DFT results

crystal & space group & case & method & remark & result & measured \\
\hline
hexagonal NiSb(101̄0) slab & - & t_film = 13.7 Å & PBE & - & electron work function 4.52 eV & - \\
Zr₃CN & R3c, no. 161 & neutral nitrogen vacancy (V(N)), 30-atom simulation cell & LDA & - & density of states N(E) averaged over approximately EF ± 0.4 eV 0.638 states/eV per atom & - \\
MnZn₄Se₅(112̄0) slab & R3m, no. 160 & t_film = 6.1 Å & AM05 & - & theoretical energy band gap 0.67 eV & - \\
LaSH(100) slab & P4/nmm, no. 129 & t_film = 4.1 Å & r2SCAN & - & ionization potential (IP) 5.58 eV & - \\
Sr₄Hf₂ZrSnO₁₂ & P2/m, no. 10 & - & PBEsol & doubtful & directional harmonic mean hole mass ⟨1/mh*⟩⁻¹ 2.198 m_0 & - \\
HfSSe & P3m1 & sheet, 5 layers & PBE & - & directional harmonic mean hole mass ⟨1/mh*⟩⁻¹ 0.214 m_0 & - \\
C16 Zr₂Rh & - & - & LDA & doubtful: it includes the strain energy of another functional's geometry & ΔEf -0.56 eV atom⁻¹ & - \\
W₂Mo₂Se₇Te & Pm, no. 6 & neutral molybdenum vacancy (V(Mo)) (next to 5 Se and 1 Te), pure-element reservoirs, 24-atom supercell & PBE & doubtful: it includes the strain energy of another functional's geometry & E_f 4.71 eV & - \\
Ge₃Si₂C₃ & P3m1, no. 156 & neutral germanium vacancy (V(Ge)) (site 2 of 3), pure-element reservoirs, 32-atom supercell & MACE-MPA-0 (machine-learned potential) & - & E_f -1.56 eV & - \\
SiSn & R-3m & Al substituting for Sn, 12.5% Al & PBE & doubtful & density of states N(E) averaged over approximately EF ± 0.4 eV 0.192 states/eV per atom & - \\
Fe₃Ni(010) slab & Cmmm, no. 65 & t_film = 5.8 Å & PBEsol & - & density of states N(E) averaged over approximately EF ± 0.2 eV 0.898 states/eV per atom; spin polarization near EF -52.58 %; maximum local spin moment 2.807 Bohr magnetons & - \\
CdSe(110) slab & Fm3̄m, no. 225 & t_film = 8.0 Å & PBE & - & ionization potential (IP) 4.98 eV & CdSe (phase not stated): ionisation energy = 6.62 eV (single crystal, (110) face, 1x1 surface) \\
SnGe₂Si₃N₈ & C2, no. 5 & neutral nitrogen vacancy (V(N)) (site 1 of 4), pure-element reservoirs, 28-atom supercell & MACE-MPA-0 (machine-learned potential) & - & E_f 3.00 eV & - \\
Sc₂InN₃ & P3̄m1, no. 164 & - & PBEsol & - & theoretical Eg (direct) 2.054 eV & - \\
Zr₂Pt₂SeS₇ & - & 2D sheet & r2SCAN & - & mean nearest-neighbour distance 2.437 Å; geometric thickness (center to center of the outermost atoms) 3.130 Å; a-axis length 7.250 Å; b lattice parameter 12.02 Å; mean Pt–neighbor distance (6 nearest neighbors) 2.447 Å; mean Zr–neighbor distance (6 nearest neighbors) 2.578 Å & - \\
Ir₂Si₃ & P3̄m1, no. 164 & germanium atom occupying a silicon lattice site (Ge(Si)) (6-fold site), 1/18 substitution & PBE & - & density of states N(E) averaged over approximately EF ± 0.4 eV 0.250 states/eV per atom & - \\
PdNiGe & P4/nmm & - & PBEsol & - & density of states N(E) averaged over approximately EF ± 0.4 eV 0.205 states/eV per atom & - \\
rocksalt MgSe(110) slab & - & t_film = 11.7 Å & PBE & - & mean nearest-neighbour distance 2.628 Å; slab thickness between the outermost nuclei 9.999 Å; shortest interatomic distance d_min 2.572 Å & - \\
Mg3ZnIn2 & P-62m & (010) surface, 5.0 Å film & PBE & - & surface energy σ 0.56 J m⁻² & - \\
ScCu2GaO4 & P-3m1 & Zn substituting for Ga, 1 in 4 & PBEsol & - & ΔE_sub 1.66 eV & - \\
In2Ga2As3Sb & Pmm2 & - & PBEsol & - & theoretical energy band gap 0.00 eV & - \\
NbZrS₂Te₂ & P2/m, no. 10 & 2D sheet, 2 ML & r2SCAN+D3(BJ) & - & cleaving energy 0.44 J m⁻² & - \\
Mg₂Zn₅O₇ & R3m, no. 160 & silver atom occupying a zinc lattice site (Ag(Zn)) (site 5 of 5), 1/15 substitution & WC & doubtful: it includes the strain energy of another functional's geometry & ΔE_sub 4.05 eV & - \\
Cd₂HgZnS₄ & P3m1, no. 156 & - & MACE-MPA-0 (machine-learned potential) & - & bulk modulus 52 GPa & - \\
delafossite CuInO₂ & R3̄m, no. 166 & tin atom occupying an indium lattice site (Sn(In)), 25% Sn substitution & PBE & - & theoretical occupied-unoccupied gap 0.000 eV & - \\
Sr2N & R-3m & - & r2SCAN+D3(BJ) & - & cell volume per atom 29.2 Å³ per atom & - \\
rock-salt TiN & Fm-3m & (110) surface, 5.9 Å film & PBE & - & density of states N(E) averaged over approximately EF ± 0.2 eV 0.489 states/eV per atom & - \\
GaAlAs2 & Pmn21 & - & r2SCAN & - & a-axis length 4.014 Å; b lattice parameter 8.026 Å; length of lattice vector c 5.666 Å; density ρ 4.487 g/cc; mean nearest-neighbour distance 2.453 Å; shortest interatomic distance d_min 2.453 Å & - \\
layered LiCoO₂ & - & neutral oxygen vacancy (V(O)), 28-atom simulation cell & PBEsol & - & theoretical largest energy gap near the Fermi level 0.810 eV; theoretical occupied-unoccupied gap 0.810 eV & - \\
delafossite AgInO₂(112̄0) slab & - & t_film = 4.9 Å & PBEsol & - & theoretical Eg (direct) 0.665 eV & bulk AgInO2 (3-layer polytype, R-3m): smallest direct gap = 3.0 eV (powder, diffuse reflectance) \\
LaGe₂NbO₈ & I4̄m2, no. 119 & - & LDA & - & density ρ 5.667 g/cc; mean nearest-neighbour distance 1.828 Å; a-axis length 6.919 Å; length of lattice vector c 6.183 Å; mean Ge–neighbor distance (4 nearest neighbors) 1.753 Å & - \\
Mg₃ZnO₄(110) slab & P4/mmm, no. 123 & t_film = 10.7 Å & HSE06 & - & theoretical energy band gap 3.94 eV & - \\